Tersoff (force field) run on Ge5Si2 [R3m], P = 3 GPa finished: mean atomic volume = 21.1 A^3/atom
PET-OMAD-S+D3(BJ) (machine-learned potential) run on monoclinic benzene (C6H6) [P21/c], P = 1 GPa finished: mean atomic volume = 8.1 A^3/atom [expt.: C6H6 (P21/c) at ambient pressure: volume 8.58 Å³/atom (296 K, diffraction)]
DFT-r2SCAN run on Au4Pb [I4/m] finished: mean atomic volume = 20.1 A^3/atom
PET-OMat-S (machine-learned potential) run on Nb3V5Pd [Imm2] finished: mean atomic volume = 15.4 A^3/atom
OFR2 run on CsNa2P [Fm-3m] finished: mean atomic volume = 26.3 A^3/atom
BEEF-vdW run on MnFe2Ge3 [Cmmm] finished: mean atomic volume = 14.8 A^3/atom
MACE-MPA-0 (machine-learned potential) run on RuNb2Cr2N5 [Imm2] finished: mean atomic volume = 9.9 A^3/atom
DFT-r2SCAN run on Mg2LiAlTe4 [I-42m] finished: mean atomic volume = 32.0 A^3/atom